DFT results

orthorhombic Cd2SnO4
functional: HSE06
a: 5.562 Å
cell parameter along the b axis: 9.972 Å
lab value: a = 5.546, b = 9.888, c = 3.193 Å (diffraction, on the paper's own axes)

Bi4 Cs1 Te6 [C2/m, No. 12]
functional: r2SCAN0
a: 52.337 Å
cell parameter along the b axis: 4.393 Å
c-axis length: 14.713 Å
angle between the a and c axes: 100.34 °
lab value: a = 51.92, b = 4.402, c = 14.512 Å (single crystal, 293 K, single-crystal X-ray diffraction, on the paper's own axes)

B4 La1 [P4/mbm, No. 127]
functional: PBE
heat of formation: -0.57 eV per atom

perovskite YTiO3
functional: r2SCAN+U
remark: the highest polar mode's
TO phonon frequency at Γ: 553 cm-1